Simulation summary

With revTPSS, we obtain for ordered PbSnS₀.₅Te₀.₇₅Se₀.₇₅ (space group P2/m, #10) (remark: doubtful: it includes the strain energy of another functional's geometry) a formation energy of -0.44 eV/atom.
Calculations on the YScPd₂(110) surface (space group P4/mmm, #123) (9.5 Å slab) with DFT-HSE06 yield a calculated band gap of 0.00 eV.
With optB88-vdW, we obtain for the ordered Zr₀.₇₅Ti₀.₂₅Rh(110) surface (space group P4/mmm, #123) (11.0 Å slab) (remark: doubtful: it includes the strain energy of another functional's geometry) a surface energy of 1.74 J/m2.
Calculations on a neutral Sr vacancy (V_Sr) in SrIrSi (space group P4/nmm, #129) (periodic cell with 24 atoms) with BEEF-vdW yield a density of states within about 0.4 eV of the Fermi level of 0.515 states/eV per atom.
Calculations on V₇Ru₅ (space group Cmmm, #65) with DFT-PBEsol yield a density of states within about 0.4 eV of the Fermi level of 1.094 states/eV per atom, a shear modulus (Hill average) of 114.5 GPa, a Young's modulus (Hill average) of 300.7 GPa, a Poisson's ratio (Hill average) of 0.313, a longitudinal speed of sound in a polycrystal of 6.774 km/s and a transverse speed of sound in a polycrystal of 3.534 km/s.
Calculations on Y₅Sc₃C₂N₂S₄ (space group Cm, #8) with DFT-r2SCAN yield a density of states within about 0.4 eV of the Fermi level of 0.244 states/eV per atom and an energy of mixing from Y4CNS2 and Sc4CNS2 in the P2/m structure of 32.59 meV/atom.
Calculations on a neutral Ag vacancy (V_Ag) in Au₂AgAl (space group P4/mmm, #123) (periodic cell with 32 atoms) with DFT-PBEsol yield a density of states within about 0.4 eV of the Fermi level of 0.290 states/eV per atom.
Calculations on a substitutional Zn impurity at the Ga site (Zn_Ga) in Ta₄GaP (space group P4/mcc, #124) (1 out of 4) with DFT-r2SCAN yield a substitution energy of 0.57 eV.
Calculations on the TiRu₃Al₂(101) surface (space group P4/mmm, #123) (11.4 Å slab) with HISS yield a work function of 4.13 eV.
With GAM, we obtain for a neutral In-on-Mg antisite defect (In_Mg) (site 3 of 3) in Mg₅In (space group Cmmm, #65) (periodic cell with 36 atoms) a density of states within about 0.4 eV of the Fermi level of 0.442 states/eV per atom.
Calculations on substitutional Ti (Ti_Pd) in face-centered cubic Pd (1 out of 27) with HSEsol yield a density of states within about 0.4 eV of the Fermi level of 1.087 states/eV per atom.
With PBEsol+DMFT, we obtain for a substitutional Ga impurity at the Ge site (Ga_Ge) in A15 Cr₃Ge (doped with 25% gallium) a largest lasting moment of a d shell in the paramagnet of 0.201 μB and a largest instantaneous moment of a d shell of 1.969 μB.
Calculations on MgLaPtIn₃ (space group Pmma, #51) with DFT-PBEsol yield a density of states within about 0.4 eV of the Fermi level of 0.368 states/eV per atom.
Calculations on neutral interstitial C (Cᵢ) in Fe₃Sn₇ (space group Im3̄m, #229) (periodic cell with 40 atoms) with DFT-r2SCAN yield a calculated gap between filled and empty levels of 0.000 eV.
With DFT-r2SCAN, we obtain for Fe₆SiGe₂ (space group P6̄2m, #189) a density of states within about 0.2 eV of the Fermi level of 0.349 states/eV per atom, a spin polarisation near the Fermi level of -54.14 %, a shear modulus (Hill average) of 66.61 GPa, a Young's modulus (Hill average) of 177.3 GPa, an elastic constant C11 of 267.5 GPa and an elastic constant C12 of 150.2 GPa.
Calculations on a sheet of InGaSSe (space group P3m1) (4 layers) with HISS yield a mean electron effective mass of 0.19 m_e.
With DFT-HSE06, we obtain for Rh₃Pt₄Pd (space group C2/m, #12) a density of states within about 0.4 eV of the Fermi level of 1.163 states/eV per atom.
With HISS, we obtain for the PbSnPo₂(112̄0) surface (space group R3̄m, #166) (4.6 Å slab) a calculated smallest direct gap of 1.132 eV.
Calculations on the Ga₅NAs₄(100) surface (space group Imm2, #44) (5.8 Å slab) with DFT-HSE06 (remark: doubtful: it includes the strain energy of another functional's geometry) yield a surface energy of 0.64 J/m2.
Calculations on the (010) surface of SrZnO2 (space group Pna21) (10.8 Å film) with DFT-HSE06 yield a calculated band gap of 3.44 eV. In experiments on SrZnO2 (Pnma), the band gap is 3.95 eV (nanostructure, optical absorption edge).
With HLE17, we obtain for a substitutional Fe impurity at the Mo site (Fe_Mo) in TaMoN (space group P4/nmm, #129) (1 out of 8) a density of states within about 0.4 eV of the Fermi level of 0.386 states/eV per atom, a spin polarisation near the Fermi level of 9.59 %, a net spin moment of the cell of 2.217 μB and a largest spin moment on one atom of 2.512 μB.
With DFT-HSE06, we obtain for the La₃AuAg₃(010) surface (space group Imm2, #44) (9.4 Å slab) (remark: doubtful: it includes the strain energy of another functional's geometry) a surface energy of 0.90 J/m2.
Calculations on the Cs₂CaCl₂I₂(100) surface (space group I4/mmm, #139) (5.4 Å slab) with DFT-HSE06 yield an ionization energy of 6.34 eV.
With DFT-HSE06, we obtain for a substitutional Sb impurity at the Ir site (Sb_Ir) in CsCl-type IrAl (1 out of 16) a substitution energy of 5.99 eV.